DFT results

1. Tl₂O (space group No. 166): r2SCAN+D3(BJ) computed minimum direct band gap 0.925 eV
2. Ag₂CdZn₃Ga₂S₈ (space group No. 1), at 8 gigapascals: LDA computed minimum direct band gap 1.566 eV
3. ordered Sn₀.₅Ge₀.₅O₂ (space group No. 65), (100) in-plane biaxial strain of -1.2%: GW (G₀W₀@HSE06) computed minimum direct band gap 4.018 eV
4. PtSiS (space group No. 29): MS-B86bl computed minimum direct band gap 1.925 eV
5. C12H10Br2ZnN2O4 (space group P-1): HSE06+D3 computed minimum direct band gap 3.390 eV
6. 87R-SiC (space group No. 160), ε_[11̄00] = +1.5%, uniaxial: HSE06 computed minimum direct band gap 4.048 eV, E_strained − E_unstrained 3.535 meV/atom, uniaxial stress (tension positive) 7.316 GPa; vs observed: unstrained SiC (3C, F-43m): smallest direct gap 6.0 eV (298 K)
7. AgAuZnSiSe₄ (space group No. 82): MN15 computed minimum direct band gap 2.394 eV
8. Mg₂Pd₂TeSeO₁₂ (space group No. 5): HSE03 computed minimum direct band gap 3.359 eV
9. Be₂SnGeAs₄ (space group No. 82): r2SCANh computed minimum direct band gap 1.677 eV
10. HfZrTiS₃Se₃ (space group No. 8): PBE0 computed minimum direct band gap 1.659 eV, median photon energy of the optical transitions 4.617 eV
11. tetragonal AgInSe₂, ε_[001] = +2.4%, uniaxial: HSE06 computed minimum direct band gap 0.995 eV, median photon energy of the optical transitions 5.410 eV, E_strained − E_unstrained 1.278 meV/atom, uniaxial stress (tension positive) 0.618 GPa; vs observed: unstrained AgInSe2 (I-42d): band gap 1.22 eV (single crystal, 295 K, optical absorption edge)
12. MgSnSSe (space group P63mc), on the lattice of CdSnSSe: vdW-DF-cx computed minimum direct band gap 1.616 eV
13. Rb₂TeBr₂Cl₂I₂ (space group No. 12), -4.5% strain along [010], no Poisson relaxation: HSE06 computed minimum direct band gap 2.729 eV, directionally averaged hole effective mass (harmonic mean) 1.168 m0, E_strained − E_unstrained 3.909 meV/atom, uniaxial stress (tension positive) -0.676 GPa
14. Y₆ScAlN₈ (space group No. 10): HSE06 computed minimum direct band gap 1.184 eV
15. LiAlSe2 (space group R3m): PBE0 computed minimum direct band gap 2.391 eV; vs observed: LiAlSe2 (Pna21): band gap 3.6 eV (powder, optical band gap)
16. Hf3ZrS8 (space group R-3m), +3.6% uniaxial strain along [1-100], other dimensions held: SCAN0 computed minimum direct band gap 2.818 eV
17. Sn₃ZrS₄Se₄ (space group No. 10): GW (G₀W₀@r2SCAN) computed minimum direct band gap 1.519 eV
18. SnF4 (space group C2/c), at 1 GPa: HSE06+D3 computed minimum direct band gap 5.503 eV
19. In₂HfBr₂I₄ (space group No. 12): r2SCAN0 computed minimum direct band gap 3.840 eV
20. Na2LiSbSe4 (space group I-4), on the lattice of Na2LiPSe4: DD-r2SCANH computed minimum direct band gap 2.634 eV, median photon energy of the optical transitions 6.455 eV
21. Sr₂SnO₄ (space group No. 138), +1% strain along [001], no Poisson relaxation: PBEsol computed minimum direct band gap 2.809 eV; vs observed: unstrained Sr2SnO4 (Cmce): optical gap 4.6 eV (roughly, at an unstated temperature, by optical absorption)
22. Hg₃ZnSe₃Te (space group No. 6), in the Cd₃ZnSe₃Te lattice: HISS computed minimum direct band gap 0.671 eV
23. Cd₆S₅Te (space group No. 146), ε_[11̄00] = +0.5%, uniaxial: r2SCANh computed minimum direct band gap 1.924 eV
24. HfTiFe₃As₂ (space group No. 160): r²SCAN computed minimum direct band gap 0.988 eV
25. Rb₂SBr₄ (space group No. 139), under +4.5% shear between [100] and [001]: rSCAN computed minimum direct band gap 2.246 eV
26. ramsdellite TiO2 (space group Pnma), -1.2% uniaxial strain along [001]: GFN1-xTB (tight binding) computed minimum direct band gap 2.034 eV; vs observed: unstrained TiO2 (anatase, I41/amd): smallest direct gap 3.98 eV (experiment quoted from earlier work)
27. Au₂MgSiS₃Se (space group No. 8): GW (G₀W₀@HSE06) computed minimum direct band gap 2.664 eV, median photon energy of the optical transitions 6.368 eV
28. CsLiO2 (space group C2/c): PBEsol computed minimum direct band gap 2.674 eV
29. Li₂HgSnS₂Te₂ (space group No. 5), under +1.8% shear between [010] and [001]: LC-ωPBE computed minimum direct band gap 6.367 eV
30. Y₄Hf₃Zr₃O₁₈ (space group No. 8), at 5 gigapascals: DD-r2SCANH computed minimum direct band gap 5.327 eV
31. SrTiF₆ (space group No. 166): HSE06 computed minimum direct band gap 6.640 eV
32. ordered InP₀.₈₇₅Sb₀.₁₂₅ (space group No. 115): HSE06 computed minimum direct band gap 1.028 eV, directionally averaged hole effective mass (harmonic mean) 0.169 m0